r2SCAN+rVV10+SOC predicts that SnBrI in C2/m has a calculated lowest direct bandgap of 2.022 eV.
SevenNet-0 (machine-learned potential) predicts that BaSi2 (barium disilicide) in P6/mmm (-3% (11-20) biaxial strain, out-of-plane dimension fixed) has a min. optical phonon freq. at Γ (imag. as negative) of -41.70 cm-1.
HSEsol+SOC gives AuCu2SiS4 in I-42m a calculated band-gap energy of 0.00 eV.
rVV10 predicts that 2H-tin disulfide (sheared by +2.25% between the [0001] and [11-20] axes) (remark: without LO-TO splitting) has a highest phonon wavenumber at q = 0 (without LO–TO splitting) of 313 cm-1. As measured, unstrained SnS2 (P-3m1) has a highest zone-centre phonon of 339 cm⁻¹ (single crystal, room-temperature far-infrared reflectivity).
HSE predicts that the cadmium lead tin sulfide Cd3PbSn2S6 in Pm has a volume per atom of 23.5 Å³ per atom.
GGA-PBEsol gives ZrTi2Ru in P4mm a Debye temperature from elastic wave velocities of 376.8 K.
GGA-PBEsol gives zinc-blende cadmium telluride in F-43m (biaxially strained by -2% in the (110) plane) a volume per atom of 33.5 Å³ per atom. In the lab, unstrained CdTe (F-43m) shows a volume of 34.01 Å³/atom (diffraction).
GW (G0W0 from PBE) gives purple plague (AuAl2) in Fm-3m a calculated band-gap energy of 0.00 eV. As measured, it has a band gap of 0 eV (a metal, no gap).
PET-OMat-S (machine-learned potential) predicts that MgZn3SSe3 in Cm has a min. optical phonon freq. at Γ (imag. as negative) of 55.96 cm-1.
GGA-PBEsol predicts that the cesium calcium cadmium sulfide Cs2CaCd2S4 in C2/m has a hole effective mass mh* harmonically averaged over directions of 0.766 mₑ, a shear modulus (VRH average) of 16.48 GPa, a Young's modulus (Voigt–Reuss–Hill average) of 41.67 GPa, an isotropic Poisson ratio (VRH) of 0.264 and an isotropic aggregate VP of 3.441 km s⁻¹.
r2SCAN+D4 predicts that LaLuCu2O2Se2 in P4mm has a calculated lowest direct bandgap of 1.530 eV.
r2SCAN+D4 predicts that the calcium cadmium oxide CaCdO2 in Pnma has an electron effective mass m* of 0.30 mₑ.
PBEsol+D3(BJ) gives the aluminum germanide Al3Ge in Pm-3m (remark: doubtful) a mean carrier speed at the Fermi energy of 10.03 10⁵ m/s.
OFR2 predicts that intermetallic CaAlNi4 in F-43m has a density of states N(E) averaged over approximately EF ± 0.2 eV of 0.725 states/eV per atom.
SCAN+rVV10 predicts that the manganese cobalt selenide MnCoSe2 in P-4m2 has a density of states N(E) averaged over approximately EF ± 0.2 eV of 0.680 states/eV per atom, a mean carrier speed at the Fermi energy of 2.451 10⁵ m/s, a spin polarisation near the Fermi level of -9.37 % and a largest local spin magnetic moment μ_spin of 4.201 μB.
HISS gives Au2HgGeTeSSe2 in P1 (in the Ag2HgGeTeSSe2 lattice) (remark: doubtful: this method may have relaxed the cell to another structure than the given one) a calculated lowest direct bandgap of 1.838 eV.